## NiH [Fm-3m], (111) surface, no spin
r2SCAN results
γ_surf: 1.34 J m-2

## KAg2TaS4 [I-42m, no. 121]
HSE06 results
computed band gap: 1.57 eV

## (0001)-oriented RbCu2Si surface [P63/mmc, no. 194], another cut
r2SCAN+rVV10 results
γ_surf: 0.71 J m-2

## H3CO–Si(NH)–O–Si–NH2 surface dimer
VASP (PBE, initial state) results
N 1s chemical shift: -0.19 eV
Si 2p core-level shift of the right atom: 0.74 eV

## P4O6 (tetraphosphorus hexaoxide) [I-43m, no. 217]
r2SCAN results
magnetic moment per atom: 0.00 μB per atom

## LaAgTiO4 [P4/nmm]
r2SCAN results
magnetic moment per atom: 0.00 μB per atom

## spinel MgRh2O4 [Fd-3m], (331) surface
r2SCAN+rVV10 results
remark: may be polar
γ_surf: 2.34 J m-2

## (101)-oriented SrAl4 surface [I4/mmm, no. 139]
r2SCAN+rVV10 results
workfunction: 3.01 eV
observed: SrAl4 (body-centred tetragonal, I4/mmm): work function = 3.05 eV (film, (001) face, UPS secondary electron cutoff)

## Mn⁴⁺-activated K2SiF6 under a pressure of 8 GPa
VASP and PySCF (embedded CASSCF) results
position of the ⁴T_2g absorption band: 2.762 eV
⁴T_2 absorption–emission Stokes shift: 0.354 eV
emission photon energy: 2.408 eV

## 1.5 µm of GeSi, doped to 1e15 cm⁻³
PBE bands matched to HSE06, with golden-rule ionisation and PBE phonon scattering in an energy-diffusion equation results
electric field at αp = 10⁴ cm⁻¹: 0.285 MV/cm

## Tl3AsS4 [R3m, no. 160]
HSE06 results
computed band gap: 2.01 eV
observed: Tl3AsS4 (Pnma): band gap = 1.8 eV

## BaLaCu4 [P6/mmm, no. 191]
r2SCAN results
magnetic moment per atom: 0.00 μB per atom

## SrAl2S4 (strontium thioaluminate) [I4/m, no. 87]
r2SCAN results
mean atomic volume: 24.7 Å³/atom

## HF with O=C(O)C(Cl)(Cl)Cl, 210 °C, 500 Pa
B3LYP-D3(BJ) saddle energies with OrbMol vibrations in Eyring rates results
remark: the pressure is the additive's, beside 1,000 Pa of HF
fractional contribution of the additive to the nitride etch rate: 0.74
base-10 logarithm of the selectivity for nitride: 4.08

## CsFe(CN)3 [Fm-3m]
r2SCAN+rVV10 results
mean atomic volume: 17.0 Å³/atom

## Pr2FeCoSi6 [Amm2, no. 38]
r2SCAN results
ΔEf: -0.53 eV per atom

## Li2PtO3 (lithium platinate) [C2/m, no. 12], (10-1) slab
r2SCAN results
γ_surf: 1.40 J m-2

## (110)-oriented alpha-LiMgP surface
r2SCAN+rVV10 results
γ_surf: 0.95 J m-2

## tetragonal CsPb2Cl5, sulfur incorporated on the chlorine sublattice (SCl)
r2SCAN+rVV10, against HSE06's band edges results
defect donor level below the conduction band edge: 3.64 eV
dopant's acceptor transition level relative to the VBM: 1.31 eV
deepest defect level measured from the nearest band edge: 1.31 eV

## c-AlN with 10^15.5 cm⁻³ of Mg incorporated during growth at 1300 °C and anion share 1
Our DFT code (r2SCAN) results
Fermi level position at room temperature: 0.321 eV
log10 concentration at the solubility limit (at./cm³): 18.80
supersaturation (μ − μ_sat): -1.91 eV

## Sr3YAlO6 [R-3c, no. 167]
the learned potential PET-MAD, at its own relaxed structure and not DFT's results
MLIP-relaxed volume: 13.91 Å³/atom
ML-potential energy of formation for structures optimised with the same potential: -3.274 eV per atom
MLIP energy above competing phases (MLIP-relaxed structures): 47 meV per atom

## tuite (TCP)
r2SCAN results
mass per unit volume: 3.48 g/cm³
formation energy with respect to competing phases: 15 meV per atom
cohesive energy: 5.87 eV per atom
observed: density = 3.447 g/cm³ (γ (tuite), polycrystal, natural mineral, X-ray density for ideal composition, synchrotron X-ray diffraction); Ca3(PO4)2 (phase not stated): cohesive energy = 7278 kJ/mol (298 K, standard enthalpy of atomisation)

## TiC on a 2.5 nm/0.7 nm HfO2/SiO2 gate dielectric (2 O-plane N, 4 contact-plane Ga)
drift-diffusion with the PBEsol/HSE06 barrier results
threshold voltage: 0.372 V

## cubic BaSnO3 [Pm-3m]
r2SCAN results
mass per unit volume: 7.16 g/cm³
formation energy with respect to competing phases: -36 meV per atom
cohesive energy: 5.23 eV per atom
observed: density = 7.238 g/cm³